- anatase hafnia in I4_1/amd, tetragonal: HSE06@PBE computed smallest direct gap 6.560 eV [expt.: HfO2 (monoclinic, P21/c): smallest direct gap = 5.61 eV (powder, 300 K, diffuse reflectance)]
- (110)-oriented zinc-blende Si0.5Ge0.5 surface, 15.7 Å film, hydrogen-capped: DFT-PBE computed smallest direct gap 0.857 eV
- (010)-oriented ordered Ga0.25Al0.75N surface in Cm, monoclinic, 7.9 Å film: HSE06@PBE computed smallest direct gap 3.621 eV [expt.: Ga0.25Al0.75N (alloy, wurtzite, P63mc): band gap = 5.25 eV (film, 300 K, deep-UV photoluminescence)]
- (001)-oriented alpha-cristobalite-like carbon dioxide surface, 7.0 Å film: DFT-PBE computed smallest direct gap 5.580 eV
- (100)-oriented CaMgH4 surface in P2_1/m, monoclinic, 11.5 Å film: SCAN computed smallest direct gap 3.359 eV
- (11-20)-oriented ordered Ge0.25Si0.75 surface in R3m, rhombohedral, 5.8 Å film, hydrogen-capped: PBE0@PBE computed smallest direct gap 2.798 eV
- Ga2AlN3 in P3m1, (11-20) surface, 9.5 Å film: DFT-HSE06 computed smallest direct gap 3.026 eV [expt.: Ga2AlN3 (alloy, P63mc): band gap = 4.09 eV (film, photoluminescence peak)]
- lead(II) bromide in R-3m, rhombohedral: DFT (LDA) computed smallest direct gap 2.269 eV [expt.: PbBr2 (Pnma): band gap = 4.1 eV (8 K, two-photon excitation spectroscopy)]
- Al4P2AsSb in R3m, rhombohedral: DFT-PBE computed smallest direct gap 0.626 eV
- (110)-oriented NaAgCl2 surface in P4/mmm, tetragonal, 8.3 Å film: HSE06@PBE computed smallest direct gap 4.550 eV
- (11-20)-oriented 2H-aluminum phosphide surface, 7.7 Å film: PBE0@PBE computed smallest direct gap 3.263 eV [expt.: bulk AlP (F-43m): smallest direct gap = 3.55 eV (300 K)]
- (11-20)-oriented ordered HgSe0.5Te0.5 surface in R3m, rhombohedral, 9.1 Å film: HSE03 computed smallest direct gap 1.125 eV
- kesterite Ag2ZnSiSe4: DFT-PBE computed smallest direct gap 0.765 eV
- (110)-oriented Pb3S2Se surface in I4/mmm, tetragonal, 11.9 Å film: DFT-PBEsol computed smallest direct gap 0.997 eV
- (110)-oriented ZrGeTe4 surface in Cmc2_1, orthorhombic, 11.5 Å film: HSE06@PBE computed smallest direct gap 1.041 eV
- rutile (titanium dioxide), (001) slab, 7.4 Å film: DFT-PBE computed smallest direct gap 1.587 eV [expt.: bulk TiO2 (rutile, P42/mnm): smallest direct gap = 3.2 eV]
- GeSi5 in Imm2, orthorhombic: HSEsol computed smallest direct gap 1.598 eV
- Bi2Sb2SeSTe4 in Cm, sheet, 3 layers: PBE0@PBE computed smallest direct gap 0.782 eV
- (10-10)-oriented w-indium nitride surface, 12.4 Å film: MS2 computed smallest direct gap 0.249 eV [expt.: bulk InN (wurtzite, P63mc): band gap = 0.7 eV (298 K, approximate)]
- (11-20)-oriented CuPt-type In0.5Ga0.5As surface, 6.3 Å film: HSEsol computed smallest direct gap 1.290 eV [expt.: bulk In0.5Ga0.5As (alloy, F-43m): band gap = 0.81 eV]
- Sn3S2Se4 in C2/m, monoclinic, 2D sheet, 2 layers: PBE+D3(BJ) computed smallest direct gap 0.915 eV
- KNaLi2Te2 in Pmma: MS2 computed smallest direct gap 2.572 eV
- (0001)-oriented β-tin nitride surface, 6.9 Å film: HSEsol computed smallest direct gap 1.156 eV [expt.: bulk Sn3N4 (γ, spinel, Fd-3m): band gap = 1.55 eV]
- KMgAs in P6_3mc, hexagonal: DFT-PBE computed smallest direct gap 0.359 eV
- HfSiO4 in Cmmm, (010) surface, 9.8 Å film: HSE06@PBE computed smallest direct gap 3.022 eV
- (11-20)-oriented lithium antimonate surface in R-3, rhombohedral, 5.2 Å film: DFT-PBEsol computed smallest direct gap 1.975 eV
- yttrium niobate in P2_1, monoclinic: DFT-PBE computed smallest direct gap 2.898 eV [expt.: YNbO4 (C2/c): optical gap = 4.4 eV (at an unstated temperature, from Tauc plots of transmittance, on a single crystal)]
- (110)-oriented zinc-blende mercury selenide surface, 20.0 Å film: DFT-HSE06 computed smallest direct gap 0.507 eV [expt.: bulk HgSe (F-43m): band gap = 0.0 eV (zero-gap material)]
- (10-10)-oriented ordered Hg0.5Cd0.5S surface in P6_3mc, hexagonal, 3.6 Å film: DFT-PBEsol computed smallest direct gap 1.207 eV
- Ag4WO4 in I4/mmm, tetragonal: HSE06@PBE computed smallest direct gap 1.184 eV
- 2H-SnS2 in P-3m1, sheet, 3 layers: DFT-HSE06 computed smallest direct gap 2.557 eV [expt.: bulk SnS2 (CdI2 type, P-3m1): smallest direct gap = 2.88 eV (single crystal, forbidden direct transitions, optical absorption)]
- (010)-oriented monoclinic gallium(III) sulfide surface, 13.1 Å film: DFT-PBE computed smallest direct gap 1.727 eV [expt.: bulk Ga2S3 (Cc): band gap = 2.8 eV]